{"compound": "ordered HfSe1.5S0.5", "system": "ultrathin sheet, uniaxial strain εxx = -0.8%, x ∥ shortest lattice vector", "method": "GGA-PBEsol", "ionisation energy [eV]": 5.50}
{"compound": "TiWSiGe", "space_group": "Pmm2, no. 25", "method": "revTPSS", "theoretical electronic band gap [eV]": 0.00}
{"compound": "TiZrLaLiO6", "space_group": "P2/m, no. 10", "method": "PBE+U", "theoretical electronic band gap [eV]": 2.31}
{"compound": "BiAgCs2Sb2", "space_group": "P-4m2, no. 115", "method": "GGA-PBEsol", "electronic density of states near the Fermi level (within about 0.2 eV) [states/eV per atom]": 0.197}
{"compound": "Ti3NbO8", "space_group": "C2/m, no. 12", "system": "-1% equibiaxial strain in (001)", "method": "GGA-PBEsol", "strain energy [meV per atom]": 2.040, "direction-averaged in-plane stress σip (positive for tension) [GPa]": -2.917}
{"compound": "cubic ZrPbO3", "method": "mBJ", "harmonic mean of the directional hole effective masses [m0]": 0.619}
{"compound": "MoZrC2", "space_group": "R-3m, no. 166", "system": "uniaxially strained by -2.4% along [0001]", "method": "CHGNet 0.3.0 (machine-learned potential)", "strain energy [meV per atom]": 3.083, "uniaxial tensile stress (negative in compression) [GPa]": -3.587}
{"compound": "InBi", "space_group": "P4/nmm", "system": "+1.2% uniaxial strain along [001]", "method": "GGA-PBE", "a [Å]": 4.944, "c lattice constant [Å]": 5.148, "density [g/cm^3]": 8.544, "nearest-neighbor distance averaged over all atoms [Å]": 3.157, "shortest Bi–neighbor distance in the first coordination shell [Å]": 3.157, "maximum first-shell bond length around bismuth [Å]": 3.157, "observed": "unstrained InBi (B10, P4/nmm): a = 5.015, c = 4.771 Å"}
{"compound": "zinc-blende GaN", "method": "GGA-PBE", "volume [Å³/atom]": 11.8, "observed": "GaN (P63mc): volume = 11.52 Å³/atom (diffraction)"}
{"compound": "NaAg4I5", "space_group": "C2/m", "method": "GFN1-xTB (tight binding)", "compression modulus [GPa]": 47}
{"compound": "Sn2Pd2Eu", "space_group": "P4/nmm, no. 129", "system": "(100) in-plane biaxial strain of +1.5%, no out-of-plane cell relaxation", "method": "GGA-PBEsol", "maximum atom-resolved spin moment [Bohr magnetons]": 6.530, "strain energy [meV per atom]": 5.838, "direction-averaged in-plane stress σip (positive for tension) [GPa]": 2.882}
{"compound": "Zn3S4", "space_group": "Fd-3m, no. 227", "system": "using the Co3S4 cell parameters", "method": "GGA-PBE", "nearest-neighbor distance averaged over all atoms [Å]": 2.150, "Zn-site bond distance averaged over the first neighbor shell [Å]": 2.229}